| formula | space group | case | experiment | theory | result |
|---|---|---|---|---|---|
| ZrAuPb | No. 187 | - | - | PET-OMAD-S (machine-learned potential) | formation energy -0.20 eV per atom |
| Ag₂InGaSSe₃ | No. 1 | - | - | r2SCAN+rVV10 | formation energy -0.54 eV per atom |
| Sr2Ag | I4/mmm | - | - | DFT-LDA | formation energy -0.17 eV per atom |
| ZnGePAs | No. 9 | - | - | CAM-B3LYP | shear modulus (Hill average) 54.51 GPa; Young's modulus (Hill average) 132.8 GPa; Poisson's ratio (Hill average) 0.218; longitudinal speed of sound in a polycrystal 5.655 km/s; transverse speed of sound in a polycrystal 3.394 km/s; elastic Debye temperature 402.6 K |
| KAgC₂ | No. 123 | - | - | DFT-LDA | lowest optical phonon at the zone centre (negative if imaginary) 61.80 cm⁻¹ |
| MnRh₂Ga | No. 225 | ε_[001] = +1.5%, uniaxial | - | DFT-LDA | volume 13.0 Å³ per atom |
| Ge7Si3C4 | R3m | - | - | r2SCAN meta-GGA | bulk modulus 100 GPa |
| W3SSe5 | P3m1 | on the lattice of Zr3SSe5 | - | EV93 | density of states within about 0.2 eV of the Fermi level 0.648 states/eV per atom |
| Rb₂PdHg₂Cl₈ | No. 12 | - | volume 27.85 Å³/atom (diffraction) | r2SCAN+SOC | volume 28.4 Å³ per atom |
| CuGe2Bi3 | Imm2 | - | - | r2SCAN+SOC | density of states within about 0.2 eV of the Fermi level 0.187 states/eV per atom |
| Cs₂KNaOI₂ | No. 71 | (001) biaxial strain, ε = +1.2% | - | r2SCAN meta-GGA | longest distance from O to its first shell of neighbours 2.451 Å; strain normal to the (001) plane -0.429 % |
| Lu₂BiSbO₈ | No. 5 | - | - | HISS | theoretical smallest direct gap 3.470 eV |
| PbHg2SeTe2 | P3m1 | - | - | SCAN | theoretical band gap 0.00 eV |
| LaPtNiAl | No. 160 | - | - | GGA-PBEsol | elastic constant C13 69.22 GPa; elastic constant C33 131.6 GPa; elastic constant C44 23.88 GPa; Drude plasma energy (mean over directions) 4.742 eV; Drude plasma energy (in the basal plane) 5.178 eV; Drude plasma energy (along c) 3.717 eV |
| BeO | F-43m | at 8 GPa | BeO (hexagonal, P63mc) at ambient pressure: refractive index 1.72 (at 589 nm); BeO (wurtzite, P63mc) at ambient pressure: exciton binding energy 175 meV | HSE06+BSE | binding energy of the lowest direct exciton 0.646 eV; energy of the lowest bright exciton 9.212 eV; refractive index at 589 nm with excitons 1.816 |
| Rh10SnPb | C2/m | - | - | r2SCAN meta-GGA | density 12.61 g/cm³; mean distance to the nearest neighbour 2.693 Å; lattice constant a 7.785 Å; lattice constant b 7.825 Å; lattice constant c 6.172 Å; β of the conventional cell 108.4 ° |